First-principles data

r²SCAN+D4 run on Cs2Na2OBr2 (space group I4/mmm, no. 139), on the lattice of Rb2Na2OBr2 finished: theoretical band gap Eg = 1.08 eV
SevenNet-0+D3(BJ) (machine-learned potential) run on ordered Ge0.5Si0.5C (space group P-4m2, no. 115), -2.25% biaxial strain in the (001) plane, other dimensions held finished: energy relative to the unstrained structure = 16.88 meV/atom, average of the two in-plane principal stresses (tension taken as positive) = -11.43 GPa
PBE+D3(BJ) run on ordered Ga2S1.5Se1.5 (space group P2/m, no. 10) finished: E_form = -0.56 eV/atom
PET-OMat-S (machine-learned potential) run on tin disulfide (SnS2), ultrathin sheet, +0.8% uniaxial strain along a shortest lattice vector finished: energy relative to the unstrained structure = 0.464 meV/atom, 2D uniaxial stress σ (positive in tension) = 0.483 N/m
rev-vdW-DF2 run on Mo4SSeTe6 (space group Pm), -1.5% uniaxial strain along [010] finished: mean atomic volume = 23.7 Å3/atom
MACE-MPA-0 (machine-learned potential) run on GePb4C4Sn (space group Imm2, no. 44) finished: incompressibility = 72 GPa
PBE run on bcc Fe (space group Im-3m), -1.2% uniaxial strain along [001] finished: magnetization M = 2.08 μB per atom; vs expt.: unstrained Fe (bcc, Im-3m): saturation moment per atom = 2.2 μB (0 K)
AM05 run on β-PdCu finished: Poisson's ratio νH in the Hill approximation = 0.367
r2SCAN run on Sn2GeTe3 (space group P-3m1, no. 164), -1% uniaxial strain along [0001] finished: mean atomic volume = 30.3 Å3/atom
r²SCAN+rVV10 run on hcp magnesium (space group P63/mmc, no. 194) finished: near-Fermi-level density of states (DOS, window half-width ≈ 0.2 eV) = 0.333 states/eV per atom, mean Fermi velocity ⟨vF⟩ = 10.12 10⁵ m/s
PET-MAD-S 1.6 (machine-learned potential) run on ordered Sn0.4Ge0.6 (space group Cm, no. 8), +2.25% biaxial strain in the (001) plane, other dimensions held finished: energy relative to the unstrained structure = 9.965 meV/atom, average of the two in-plane principal stresses (tension taken as positive) = 2.446 GPa
PBE run on ordered Sc0.5In0.5N (space group R-3m, no. 166), +3% uniaxial strain along [0001] (remark: without LO-TO splitting) finished: highest optical phonon frequency at Γ = 550 cm^-1
SevenNet-0 (machine-learned potential) run on Sr6CN2Se (space group P4/mmm) (remark: without LO-TO splitting) finished: highest optical phonon frequency at Γ = 418 cm^-1
PET-OMat-S (machine-learned potential) run on VTaTe4 (space group P2/m, no. 10) (remark: doubtful: it relaxed to a cell whose proportions differ from the given one's by over 8%) finished: softest optical mode frequency at q = 0 (negative if unstable) = 57.73 cm^-1
r2SCAN run on Ag3In3Bi2 (space group Pm, no. 6), at 4.5 GPa finished: near-Fermi-level density of states (DOS, window half-width ≈ 0.2 eV) = 0.354 states/eV per atom
vdW-DF-cx run on rocksalt hafnium carbide (space group Fm-3m, no. 225) finished: near-Fermi-level density of states (DOS, window half-width ≈ 0.2 eV) = 0.142 states/eV per atom
PBEsol run on In4P2AsSb (space group P-4m2, no. 115), -1.5% biaxial strain in the (001) plane finished: mean atomic volume = 27.9 Å3/atom
PBE run on NbAlB4 (space group Pmmm, no. 47), +2.4% biaxial strain in the (100) plane finished: mean atomic volume = 9.2 Å3/atom
r2SCAN run on Ti3Mo5N8 (space group Pmm2, no. 25) finished: lattice parameter along the a axis = 2.863 Å, b lattice parameter = 11.17 Å, c lattice constant = 4.944 Å, crystal density = 7.725 g/cc, mean NN distance = 2.145 Å, smallest first-neighbour distance of titanium = 2.134 Å
PBE+D3(BJ)+SOC run on AuAlSe2 (space group P3m1, no. 156) finished: near-Fermi-level density of states (DOS, window half-width ≈ 0.2 eV) = 0.197 states/eV per atom, mean Fermi velocity ⟨vF⟩ = 3.119 10⁵ m/s
HSE06@PBE run on Zn2NBr (space group Pnma, no. 62), +2.4% biaxial strain in the (100) plane finished: theoretical band gap Eg = 2.85 eV; vs expt.: unstrained Zn2NBr (Pna21): band gap = 3.28 eV
PBEsol run on Li2TaNbO6 (space group R-3, no. 148), -1.2% biaxial strain in the (0001) plane finished: mean atomic volume = 10.4 Å3/atom
LDA run on ordered Cd0.5Zn0.5Te (space group R3m, no. 160) finished: mean atomic volume = 30.0 Å3/atom
PBE run on ordered Si0.5Ge0.5 (space group P3m1, no. 156), +2.4% uniaxial strain along [11-20] finished: mean atomic volume = 22.4 Å3/atom